First-principles data

TiIrRhIn intermetallic (space group I4̄m2, #119), biaxial ε∥ = +1%, (001) plane; SCAN; density of states within about 0.2 eV of the Fermi level: 0.283 states/eV per atom; mean Fermi velocity: 6.325 10⁵ m/s
AgGaTe2 (space group I-42d); PET-MAD-S 1.6 (machine-learned potential); volume: 30.8 Å³/atom [expt.: volume = 29.51 Å³/atom (diffraction)]
Be₄ZnSe₅ (beryllium zinc selenide) (space group R3m, #160); r2SCAN meta-GGA; formation energy: -0.89 eV/atom
Ti₅Cu₃ intermetallic (space group P4/mmm, #123); r2SCAN meta-GGA; formation energy: -0.10 eV/atom
hexagonal CdSe, uniaxially strained by -2.25% along [112̄0], zero transverse strain; GGA-PBEsol; calculated smallest direct gap: 0.517 eV [expt.: unstrained CdSe (hexagonal, P63mc): band gap = 1.8 eV]
In₂Lu₂Se₅S (space group Cm, #8); r2SCAN+D3(BJ) (remark: without LO-TO splitting); highest zone-center phonon: 293 cm-1
BaSb₂Te₄ (space group R3̄m, #166); r2SCAN+rVV10; formation energy: -0.60 eV/atom
TaVGe (tantalum vanadium germanide) (space group P4/nmm, #129); GGA-PBEsol; volume: 14.9 Å³/atom
BaCu₂Sn₂ intermetallic (space group C2/m, #12); SG4; density of states within about 0.2 eV of the Fermi level: 0.490 states/eV per atom
NbVAl intermetallic (space group Imma, #74); rev-vdW-DF2; density of states within about 0.4 eV of the Fermi level: 0.903 states/eV per atom
HgPbSnO₂Cl₂ (space group Cm, #8); GGA-PBEsol; static dielectric constant: 28.2
NaYO₂ (sodium yttrium oxide) (space group P6₃/mmc, #194), uniaxially strained by +2% along [112̄0], zero transverse strain; r2SCAN meta-GGA; static dielectric constant: 15.1
AgSbS (space group Pmn21), on the lattice of CuSbS; HSE06 hybrid DFT (remark: without LO-TO splitting); highest zone-center phonon: 369 cm-1
PdPtIn₂ intermetallic (space group Fm3̄m, #225); r2SCAN meta-GGA; formation energy: -0.55 eV/atom
Ta₇Pt intermetallic (space group I4/mmm, #139); r2SCAN+SOC; volume: 17.5 Å³/atom
ZnSnP₂ (zinc tin phosphide) (space group P4̄m2, #115); GGA-PBEsol (remark: without LO-TO splitting); highest zone-center phonon: 330 cm-1